| compound | space group | system | lab value | functional | remark | result |
|---|---|---|---|---|---|---|
| TiMoN$_2$ | P3m1 | - | - | WC | - | average DOS within approximately ±0.4 eV of the Fermi level 0.505 states/eV per atom; maximum spin magnetic moment on a single atom 0.000 μ_B |
| thortveitite-type In2Ge2O7 | C2/m | (110) surface, 5.2 Å film | - | DFT (LDA) | - | IP 7.7 eV |
| NbMoS4 | P-6m2 | neutral H interstitial, 24-atom cell, from the pure elements | - | PBE+D3(BJ) | - | defect formation enthalpy ΔH$_f$ -0.5 eV |
| LaRuSi | P4/nmm | - | - | DFT (PBE) | - | average DOS within approximately ±0.4 eV of the Fermi level 0.657 states/eV per atom |
| NbW$_2$Mo$_2$ | C2/m | - | - | MACE-MPA-0 (machine-learned potential) | - | cell volume per atom 16 Å3/atom |
| anti-ThCr2Si2-type La$_2$BiO$_2$(100) surface | - | thickness t = 8.2 Å | - | DFT (r2SCAN) | - | average DOS within approximately ±0.2 eV of the Fermi level 0.303 states/eV per atom |
| InSb | Cmcm | Zn substituting for In (next to 6 Sb), 1 in 12 | - | r2SCAN+SOC | doubtful: it includes the strain energy of another functional's geometry | substitutional energy 0.6 eV |
| RbKSn8P6O24 | R3 | - | - | DFT (PBE) | doubtful: the result may have an error that comes from the set-up or the analysis | conduction-band effective mass 2.33 mₑ |
| Ge$_2$BiSbTe$_5$(010) surface | Cm | thickness t = 9.1 Å | - | DFT (r2SCAN) | doubtful: the cell's symmetry or starting geometry may have kept it from a lower structure | electron affinity (EA) 4.5 eV |
| SnGe$_2$Sb$_6$Se$_6$Te$_6$ | - | 2D sheet | - | DFT (PBE) | doubtful | electron affinity (EA) 4.6 eV |
| YIn$_3$ | - | (111) surface slab, about 11 Å thick, with lead in place of the outermost indium | - | DFT (PBEsol) | - | workfunction 3.7 eV |
| PdP$_2$ | C2/c | - | band gap = 0.65 eV | DFT (PBEsol) | - | calculated largest E$_g$ near the Fermi energy 0.254 eV; calculated ε(lowest unoccupied) − ε(highest occupied) 0.254 eV |
| CoS$_2$(001) surface | Pa$\bar{3}$ | thickness t = 8.1 Å | - | DFT (PBEsol) | - | workfunction 4.9 eV |
| orthorhombic NaTaO$_3$ | Pnma | - | volume = 11.74 Å³/atom (diffraction) | DFT (PBE) | - | cell volume per atom 12 Å3/atom |
| CaCo$_2$As$_2$ | - | (101) surface slab, about 7 Å thick, orientation given in the ordered crystal's axes, with antimony in place of the outermost arsenic | - | SCAN | - | average DOS within approximately ±0.2 eV of the Fermi level 0.681 states/eV per atom |
| La$_3$NbO$_7$ | Cmcm | - | volume = 15.01 Å³/atom (diffraction) | DFT (LDA) | - | cell volume per atom 14 Å3/atom |
| orthorhombic WMo2ReS8 | Pmm2 | Sc-for-Mo substitution (site 1 of 2), 1 out of 4 | - | r2SCAN+D3(BJ) | - | unit cell dimension a 3.196 Å; lattice constant b 12.20 Å; lattice parameter c 5.553 Å; average distance from the dopant site to its 6 nearest neighbors 2.471 Å; volumetric strain based on volume per atom 1.020 % |
| PbAs$_2$Se$_2$Te$_2$ | R$\bar{3}$m | 2D sheet, layer count 2 | - | rVV10 | - | hole eff. mass (directional harmonic avg.) 0.390 mₑ |
| Ge$_3$Sn$_3$N$_8$ | R$\bar{3}$m | - | - | DFT (PBE) | doubtful | hole eff. mass (directional harmonic avg.) 1.164 mₑ |
| Be$_3$MnCoZn$_3$ | P$\bar{4}$m2 | - | - | DFT (LDA) | - | average DOS within approximately ±0.4 eV of the Fermi level 0.503 states/eV per atom; spin polarization around the Fermi energy 5.72 %; maximum spin magnetic moment on a single atom 1.611 μ_B |
| Ga$_2$AlSb$_3$(11$\bar{2}$0) surface | P3m1 | thickness t = 4.4 Å | - | HSE06@PBE | - | electron affinity (EA) 3.6 eV |
| h-BN-type MgO(11$\bar{2}$0) surface | - | thickness t = 5.3 Å | MgO (Fm-3m): ionisation energy = 6.7 eV (MIES) | DFT (PBE) | - | IP 5.3 eV |
| rock-salt ScC(001) surface | - | thickness t = 13.9 Å | - | DFT (PBEsol) | - | surface energy 1.5 J m⁻² |
| Ge4Si | C2/m | (100) surface, 11.6 Å film, hydrogen-capped | Si0.2Ge0.8 (hexagonal (lonsdaleite, 2H) random alloy, P63/mmc): band gap = 0.57 eV (nanostructure, 4 K, photoluminescence) | WC | - | calculated minimum direct band gap 0.972 eV |